{"compound": "B11 CuTi", "system": "(100) slab, 9.4 Å film", "method": "LDA", "surface energy [J m-2]": 2.69}
{"compound": "hexagonal Co3Ir", "space_group": "P-6m2, no. 187", "method": "revPBE", "net spin moment [μ_B/atom]": 1.35}
{"compound": "scheelite-type HfO4Si", "space_group": "I41/a, no. 88", "system": "(001) slab, 10.5 Å film", "method": "CHGNet 0.3.0 (machine-learned potential)", "surface energy [J m-2]": 0.68}
{"compound": "monoclinic AlIn2P3", "space_group": "Cc, no. 9", "system": "(010) slab, 3.5 Å film", "method": "r²SCAN", "ionization energy [eV]": 5.74}
{"compound": "tetragonal GeSi5", "space_group": "I-4m2, no. 119", "system": "P atom occupying a Si lattice site (site 1 of 3), 1 in 25", "method": "GGA-PBEsol", "lattice parameter along the a axis [Å]": 3.859, "c-axis lattice parameter [Å]": 16.43, "⟨d⟩ from the doped site to its 4 NNs [Å]": 2.365, "change in average atomic volume [%]": -0.766}
{"compound": "rhombohedral OTl2", "space_group": "R-3m, no. 166", "method": "rVV10", "theoretical smallest valence-to-conduction band gap at the same k-point [eV]": 0.436}
{"compound": "hexagonal LiMgP", "space_group": "P-62m, no. 189", "system": "(10-10) slab, 11.3 Å film", "method": "RPBE", "electron affinity [eV]": 2.96}
{"compound": "α-GeSe", "space_group": "Pnma", "system": "sheet, 2 layers", "method": "LDA", "electron affinity [eV]": 3.75, "experiment": "GeSe (Pnma): electron affinity 4.27 eV (ionisation energy less the band gap)"}
{"compound": "SiTi", "system": "film with its surfaces parallel to the (010) planes, about 12 Å thick, with V for the outermost Ti", "method": "GGA-PBE", "workfunction [eV]": 3.68}
{"compound": "BiCl", "space_group": "C2/m", "method": "r²SCAN+rVV10", "theoretical largest E_g near the Fermi energy [eV]": 0.694, "theoretical occupied-unoccupied gap [eV]": 0.694}
{"compound": "rock-salt ZrN", "space_group": "Fm-3m", "system": "C substituting for N, 1 in 16", "method": "GGA-PBE", "DOS near E_F (about ±0.4 eV) [states/eV per atom]": 0.307}
{"compound": "Fe2PtPdNi8", "space_group": "Pm", "method": "GGA-PBE", "atomic volume [Å³/atom]": 11.9}